DFT results

Nb2Sb3S4Cl in P-6m2, No. 187 / vdW-DF-cx / enthalpy of formation: -0.79 eV/atom
BC6N in P2221 / r²SCAN+D4 / enthalpy of formation: -0.03 eV/atom
YRh2Zn3 in P6/mmm, No. 191 / r²SCAN / enthalpy of formation: -0.59 eV/atom
Zn4TeCl6 in R3, No. 146 / r²SCAN+rVV10 / enthalpy of formation: -1.24 eV/atom
ZnSiP2 in P-4m2, No. 115 / r²SCAN / enthalpy of formation: -0.36 eV/atom [experimental value: ZnSiP2 (I-42d): formation enthalpy -123.9 kJ/mol]
LiSrP in P63/mmc, No. 194 / r²SCAN+rVV10 / enthalpy of formation: -1.16 eV/atom
HfNbMo4 in P4mm, No. 99 / r²SCAN / enthalpy of formation: -0.07 eV/atom
LaCoN in P42/mmc, No. 131 / r²SCAN / enthalpy of formation: -0.85 eV/atom
Al2VO4(PO4) in P-4, No. 81 / r²SCAN / enthalpy of formation: -2.83 eV/atom
InS in R-3m / r²SCAN+rVV10 / enthalpy of formation: -0.61 eV/atom [experimental value: InS (Pnnm): formation enthalpy -138.1 kJ/mol (298.15 K)]
Mn3Pt in P-4m2, No. 115 / r²SCAN / enthalpy of formation: -0.47 eV/atom
Sn7Mo3Se6 in P-6m2, No. 187 / r²SCAN+rVV10 / enthalpy of formation: -0.35 eV/atom
NeAs2 in P63/mmc, No. 194 / r²SCAN+D4 / enthalpy of formation: 0.02 eV/atom
ferroelectric LiNbO3 in R3c, No. 161 / PBE0 / enthalpy of formation: -2.68 eV/atom [experimental value: formation enthalpy -1342 kJ/mol (rhombohedral, powder, 298 K, oxide melt solution calorimetry with thermochemical cycle)]
NbSe in P-6m2, No. 187 / PBEsol / enthalpy of formation: -0.67 eV/atom
CsSb(BO3)2 in R-3, No. 148 / HSE06 / enthalpy of formation: -2.09 eV/atom
ThZrBr8 in C2, No. 5 / r²SCAN+rVV10 / enthalpy of formation: -1.72 eV/atom
V3O6(PO4) in P-4, No. 81 / r²SCAN+rVV10 / enthalpy of formation: -2.47 eV/atom
CuPt2S4 in P2/m / r²SCAN / enthalpy of formation: -0.44 eV/atom
InSeBr in R3m, No. 160 / HSE06 / enthalpy of formation: -0.78 eV/atom
Sr2GaSiC6 in P-6m2, No. 187 / PBEsol / enthalpy of formation: -0.25 eV/atom
PtTl2 in I4/mcm, No. 140 / r²SCAN / enthalpy of formation: -0.11 eV/atom
KYTe2 in R-3m / r²SCAN+rVV10 / enthalpy of formation: -1.67 eV/atom
NaInTe2 in I-42d, No. 122 / r²SCAN+rVV10 / enthalpy of formation: -0.71 eV/atom